Computed values

LMBJ predicts that Ga3P2As (Pmn21) has a computed band gap of 2.04 eV. PBEsol gives NaNbO2 (No. 194) a density of 5.576 g/cm³, a mean distance to the nearest neighbour of 2.195 Å, a lattice constant a of 2.930 Å, a lattice constant c of 11.85 Å and a mean distance from the O site to its 6 nearest neighbours of 2.252 Å. Measurements on NaNbO2 (P63/mmc) find a = 2.955, c = 11.647 Å (diffraction). vdW-DF-cx predicts that Co3Nb2O8 (No. 2) has a net magnetic moment of 0.69 μB/atom. PBEsol predicts that VCo3Al2 (No. 123) has a volume of 11.4 Å³/atom.